Calculated properties

AgIn₂Sn₂ (I4/mmm, No. 139) was studied in optB88-vdW, where its volume equals 26.4 A^3/atom.
Within LAK, Rb₂CsScF₆ (I4/m, No. 87) (+2.4% isotropic strain within the (110) plane) (remark: doubtful) is found to have a direction-averaged hole mass mh (harmonic mean) of 3.448 mₑ.
LiFeS₂ (C2/m, No. 12) (+3% isotropic strain within the (001) plane) was studied in DFT (PBEsol), where its calculated band gap equals 0.00 eV.
Within DFT (PBEsol), YAlSe₃ (R32, No. 155) (-1% isotropic strain within the (0001) plane) is found to have an out-of-plane strain ε⊥ for the (0001) orientation of 1.054 %.
Within DFT (PBE), cubic WO₃ ((001)-plane biaxial strain: +2%, cell clamped out of plane) is found to have an elastic strain energy of 20.20 meV per atom and an average in-plane normal stress (+ tensile, − compressive) of 11.65 GPa.
Within rSCAN, TaNbN₂ (C2/m, No. 12) (remark: doubtful: it includes the strain energy of another functional's geometry) is found to have a formation enthalpy of -1.15 eV per atom.
Within PET-MAD-S 1.6 (machine-learned potential), MoTaN2 (P-6m2) is found to have an elastic stiffness constant C44 of 141.7 GPa.
Within PET-OMat-S (machine-learned potential), GaAlN₂ (P3m1, No. 156) (+0.75% isotropic strain within the (112̄0) plane) is found to have a volume of 11.3 A^3/atom.
Within DFT (PBE), NaBa₂LaTi₄O₁₂ (P4/mmm, No. 123) (remark: doubtful) is found to have an electron effective mass m* of 0.62 mₑ.
Zr₂TiSiO₈ (I4̄m2, No. 119) was studied in MACE-MPA-0 (machine-learned potential), where its volume equals 12.1 A^3/atom.
Within PBE+D3, InGa5Se4S2 (Cm) (+3.6% biaxial strain in the (100) plane, other dimensions held) is found to have a direction-averaged hole mass mh (harmonic mean) of 0.225 mₑ.
Within PBE+D3(BJ), WS₂ (P6₃/mmc, No. 194) (+1.2% isotropic strain within the (0001) plane) is found to have a volume of 17.8 A^3/atom. In the lab, unstrained WS2 (P63/mmc) shows a volume of 17.68 Å³/atom (diffraction).
Li₂NiMn₃O₈ (R3̄m, No. 166) (+0.5% isotropic strain within the (0001) plane) was studied in r2SCAN meta-GGA (remark: not the ground state; doubtful: it includes the strain energy of another functional's geometry), where its elastic strain energy equals 2.339 meV per atom.
Ti₂NbN₃ (P3̄m1, No. 164) (+1.5% [0001] uniaxial strain) was studied in DFT (PBE), where its N(E) within ~0.2 eV of EF equals 0.453 states/eV per atom, its elastic strain energy equals 2.275 meV per atom and its applied uniaxial stress (σ > 0 for tension) equals 5.050 GPa.
Within DFT (PBE), Cs2CuO2 (I4/mmm) is found to have a net magnetization of 0.20 μB/atom.
InAl2F9 (P4/mmm) (at 3 GPa) was studied in DFT (PBEsol), where its calculated minimum direct band gap equals 5.440 eV.